Task: estimate the MACE-MPA-0 (machine-learned potential) result for Ba2PVN4 (P4mm).
Answer: volume per atom 15.3 A^3/atom

When MnPd (P4/mmm) is measured, the volume is 14.84 Å³/atom (diffraction).
Task: estimate the PET-OMat-S (machine-learned potential) result for L10 MnPd (P4/mmm) (remark: not the ground state).
Answer: volume per atom 15.2 A^3/atom

Task: estimate the TASK result for LiMn3O6 (C2/m).
Answer: total magnetic moment per atom 1.00 Bohr magnetons per atom

Task: estimate the HSE06+D3(BJ) result for W3ZrS7Te (P3m1) (remark: doubtful: it includes the strain energy of another functional's geometry).
Answer: enthalpy of formation -0.94 eV atom⁻¹